Computed values

## CuHgMn₂O₆ (space group C2/m)
HSE06 hybrid DFT results
free path beyond which half of the heat is carried at 300 K by the Boltzmann equation in HSE06: 75.2 nm
share of the heat-carrying phonons' scattering that is by four-phonon collisions at 300 K by the Boltzmann equation in HSE06: 7.4 %

## TiVGaN (space group P3̄m1), (101̄0) face
r2SCAN meta-GGA results
surface energy: 1.68 J/m²

## Zr₅CuIn₃ (space group P6̄2m), non-spin-polarized
r2SCAN meta-GGA results
formation energy: -0.33 eV per atom

## CrTiVS₄ (space group Cm)
Boltzmann equation in r²SCAN results
remark: without scattering by spins
ratio of the best direction's lattice thermal conductivity to the worst's at 300 K by the Boltzmann equation in r2SCAN: 1.37
lattice thermal conductivity in its worst direction at 300 K by the Boltzmann equation in r2SCAN: 7.51 W/(m K)
mean lattice thermal conductivity in r2SCAN at 300 K: 8.96 W/(m K)

## La₃InTe₆ (space group P2₁2₁2)
r²SCAN+rVV10 results
magnetic moment: 0.00 μB per atom

## CsCl-type NiGa
revTPSS results
formation energy: -0.45 eV per atom
experimental value: formation enthalpy -89.81 kJ/mol (powder, 298 K, direct synthesis calorimetry)

## Ho2SnI2 (space group R-3m)
HSE06 hybrid DFT results
remark: 4f levels left out
calculated band gap: 0.26 eV

## YScO₂(O₂) (space group Cm)
r²SCAN, from the elastic constants results
longitudinal sound speed of a polycrystal: 7.62 km/s
shear sound speed of a polycrystal: 4.00 km/s
Debye temperature from the elastic constants: 579 K

## Ni3Pd4 (space group R-3m)
r2SCAN meta-GGA results
formation energy: 0.01 eV per atom

## InVO₄ (indium vanadate) (space group Cmcm)
G0W0@r²SCAN (with r²SCAN's spin-orbit coupling added) results
calculated least direct gap by G0W0 with spin-orbit coupling: 5.37 eV
calculated excess of the least direct gap over the band gap by G0W0 with spin-orbit coupling: 0.00 eV

## Y₂TiO₅ (space group Pnma)
r2SCAN meta-GGA results
electronic permittivity by r2SCAN: 5.25

## Ba4P2O (space group P21/c)
HSE06 hybrid DFT results
calculated band gap: 1.70 eV

## FeSi-type ruthenium monosilicide
r2SCAN meta-GGA results
density: 8.24 g/cm³
energy above competing phases: -77 meV/atom
cohesive energy: 6.14 eV/atom
experimental value: density 8.25 g/cm³ (FeSi type)

## Ag₂BeSnSe₄ (space group I4̄), carriers: holes
HSE06 with spin-orbit coupling where it matters, averaged at 300 K results
mean hole mass in HSE06: 0.68 mₑ

## Y₄ThAs₅ (space group Immm)
r2SCAN meta-GGA results
plasma energy in r2SCAN: 3.34 eV
resistivity at 300 K of a square wire 8 nm wide in r2SCAN: 44.2 μΩ cm
phonon-limited resistivity at 77 K by Ziman's formula in r2SCAN: 2.99 μΩ cm
Drude lifetime of the electrons at 300 K in r2SCAN: 20.9 fs
rise of the phonon-limited resistivity with temperature at 300 K in r2SCAN: 0.365 % per K
ratio of the highest to the lowest resistivity by direction in r2SCAN: 1.02

## Ba5Bi3O11 (space group Amm2)
r²SCAN+rVV10 results
volume: 18.2 Å³ per atom

## InB₃O₆ (space group Ibam)
r2SCAN meta-GGA results
shear modulus: 61 GPa
Young's modulus: 161 GPa

## CsMo₆Se₇ (space group R3̄)
r2SCAN meta-GGA results
calculated band gap: 0.00 eV
experimental value: band gap 0 eV (a metal, no gap)

## Ti₂As₃Se (space group P4mm)
r2SCAN meta-GGA results
density: 6.37 g/cm³
energy above competing phases: 114 meV/atom
cohesive energy: 4.16 eV/atom
states at Fermi level: 0.29 per eV per atom

## K₅Sb₂P₂ (space group C2/m)
r2SCAN meta-GGA results
density: 2.67 g/cm³
energy above competing phases: 19 meV/atom
cohesive energy: 2.34 eV/atom
states at Fermi level: 0.22 per eV per atom

## natisite-type Na₂TiGeO₅
AMSET without the carriers' screening of phonons (r²SCAN's bands fitted to HSE06's, with spin-orbit coupling) results
mobility of holes at 900 K by AMSET: 0.0 cm²/(V s)
peak power factor with holes at 900 K by AMSET: 1.2 μW/(cm K²)
Seebeck coefficient with 10¹⁹ holes per cm³ at 900 K by AMSET: 557 μV/K
peak figure of merit with holes at 900 K for an assumed lattice: 0.10
mobility of holes at 900 K by AMSET along the second-best axis: 0.0 cm²/(V s)
rate at which polar phonons scatter holes in the pure crystal at 900 K: 1628.9 per ps

## HfZr₄C₅ (space group I4/mmm)
r2SCAN meta-GGA results
phonon-limited resistivity at 300 K along the best direction in r2SCAN: 18.27 μΩ cm

## ZrSnSe4 (space group P2/m)
HSE06 hybrid DFT results
volume: 29.1 Å³ per atom

## Ca₂TiO₄ (space group P4₁22)
r²SCANh results
calculated least direct gap: 4.64 eV
density: 3.39 g/cm³
energy above competing phases: 59 meV/atom

## CdVO₃ (space group Pnma)
Meep, on r²SCAN with the gap of HSE06 results
wire-grid extinction ratio at 365 nm: 3.1 dB
wire-grid transmittance at 365 nm: 87 %

## LiBeAs (space group P4/nmm)
r2SCAN meta-GGA results
density: 3.49 g/cm³
energy above competing phases: -113 meV/atom
cohesive energy: 3.33 eV/atom
experimental value: density 3.41 g/cm³ (ZrSiS type, single crystal)

## Y₄Al₂O₉ (YAM) (space group P2₁/c)
r²SCAN0 results
formation energy: -3.76 eV per atom

## zircon-type ScPO4 (space group I41/amd)
HSE06+D3 results
formation energy: -3.13 eV per atom

## LaPd₅ (space group P6/mmm)
r²SCAN, from the optical spectrum results
plasma energy of the free electrons: 4.00 eV

## spinel MnSc₂Se₄
r2SCAN meta-GGA results
volume: 24.6 Å³ per atom

## double perovskite NaLa₂TaO₆, (011) face
r2SCAN meta-GGA results
ionization energy: 4.43 eV

## Ba₄Nb₂WO₁₂ (space group R3̄m)
r2SCAN meta-GGA results
magnetic moment: 0.00 μB per atom